First-principles data

With PBE, we obtain for β-Zr (space group Im-3m) a volume per atom of 22.9 Å³/atom. In experiments on it, the volume is 23.72 Å³/atom (diffraction). With PET-MAD-S 1.6 (machine-learned potential), we obtain for TlBiSeTe (space group R3m, no. 160) (-2% biaxial strain in the (0001) plane) a volume per atom of 32.5 Å³/atom. With PET-OMat-S (machine-learned potential), we obtain for MnCo2Pd (space group P4mm, no. 99) (+3% uniaxial strain along [110]) a volume per atom of 13.0 Å³/atom. With MACE-MPA-0+D3(BJ) (machine-learned potential), we obtain for CuPt-ordered Ga2PAs (space group R3m) a volume per atom of 21.5 Å³/atom. With LDA, we obtain for HgZnS2 (space group P3m1) a volume per atom of 21.5 Å³/atom. Calculations on CuCoPtNi (space group Pmmm, no. 47) with SevenNet-l3i5 (machine-learned potential) yield a volume per atom of 12.4 Å³/atom. With Stillinger-Weber (force field), we obtain for 15R-ZnS (space group R3m) a volume per atom of 19.7 Å³/atom. Experimentally, ZnS (R3m) has a volume of 19.85 Å³/atom (15-layer polytype, diffraction). With r2SCAN+rVV10, we obtain for SnC3 (space group Imm2, no. 44) a volume per atom of 10.6 Å³/atom.